Be4C9Ti9 (No. 166) by r2SCAN → heat of formation -0.79 eV/atom
ordered TiCuGe0.5Si0.5 (No. 31) by r2SCAN → heat of formation -0.52 eV/atom
rhombohedral yttrium oxyfluoride by r2SCAN → heat of formation -4.21 eV/atom [measured: formation enthalpy = -1235 kJ/mol (powder, 298 K, oxide melt drop solution calorimetry)]
Li12MgNa3O48TiV15 (No. 1), nonmagnetic calculation by r2SCAN → heat of formation -2.56 eV/atom